ZnIr3 in #47 by HISS → average volume per atom 13.8 A^3/atom
LaGeN2F in #63, -1.6% uniaxial strain along [100] by PET-OMat-S (machine-learned potential) → average volume per atom 16.2 A^3/atom
FeSi in #221, at 12 GPa by MS2 → average volume per atom 9.9 A^3/atom
Pb3SiO8 in #71 by r²SCAN+rVV10 → average volume per atom 12.2 A^3/atom
F in #87 by r²SCAN+rVV10 → average volume per atom 14.8 A^3/atom
Mo4TiNb in #65 by r²SCAN+rVV10+SOC → average volume per atom 15.9 A^3/atom
ordered InP0.75As0.25 in #215 by r2SCAN → average volume per atom 26.4 A^3/atom
WNb7 in #139 by PET-MAD-S 1.6 (machine-learned potential) → average volume per atom 17.9 A^3/atom
InCa2SbO6 in #12, +0.8% biaxial strain in the (100) plane by PBEsol → average volume per atom 12.8 A^3/atom
Mg2BaPAs in #156 by PBEsol → average volume per atom 25.5 A^3/atom
MgZnSi2Sb3P in P1, -0.8% uniaxial strain along [001] by HSE06 → average volume per atom 26.2 A^3/atom
In5Al2As5Bi2 in #160 by r2SCAN → average volume per atom 29.5 A^3/atom
SrAsH in #11 by SevenNet-0+D3(BJ) (machine-learned potential) (remark: doubtful: it relaxed to a cell whose proportions differ from the given one's by over 8%) → average volume per atom 22.0 A^3/atom
V2Zr in #139 by SevenNet-l3i5 (machine-learned potential) → average volume per atom 16.6 A^3/atom; vs observed: V2Zr (Fd-3m): volume = 17.15 Å³/atom (diffraction)
Mn5Ni in P-62m by PBEsol → average volume per atom 10.3 A^3/atom
Ga3Ag in #123 by LDA → average volume per atom 16.8 A^3/atom
AgYBaS3 in #63 by LDA → average volume per atom 22.7 A^3/atom
Al2GaP2As in #119, +1.5% uniaxial strain along [110] by rSCAN → average volume per atom 21.4 A^3/atom
NiW2Si in #123 by HISS → average volume per atom 13.5 A^3/atom
SnRh in #194 by LDA → average volume per atom 18.3 A^3/atom; vs observed: SnRh (P213): volume = 16.92 Å³/atom (diffraction)
K6S2Se in #139 by r2SCAN → average volume per atom 35.2 A^3/atom
VMnAl2 in F-43m by HISS → average volume per atom 12.3 A^3/atom
Ti2NbSe6 in #148 by HSE06+D3(BJ) → average volume per atom 20.0 A^3/atom
Sn3S5Te in P31m by vdW-DF-C09 (remark: doubtful: it relaxed to a cell whose proportions differ from the given one's by over 8%) → average volume per atom 24.0 A^3/atom
Ir3WO8 in Immm by r2SCAN → average volume per atom 10.9 A^3/atom
Al2NiY in #123 by LDA → average volume per atom 16.8 A^3/atom
ordered Hf0.5Zr0.25Ti0.25SSe in #12 by HSE06+D3(BJ) → average volume per atom 21.8 A^3/atom
ordered Cd0.5Zn0.5Sn0.5Ge0.5O2 in #6 by SCAN+rVV10 → average volume per atom 14.0 A^3/atom
SbAlF6 in R-3 by PBEsol → average volume per atom 14.3 A^3/atom
KMg4SbBi2 in P4/mmm, +1.6% uniaxial strain along [001] by PBEsol+D3(BJ) → average volume per atom 29.2 A^3/atom
ZrCu2P2 in #164 by LDA → average volume per atom 14.7 A^3/atom
Ga3BP3Sb in P3m1 by r2SCAN → average volume per atom 19.9 A^3/atom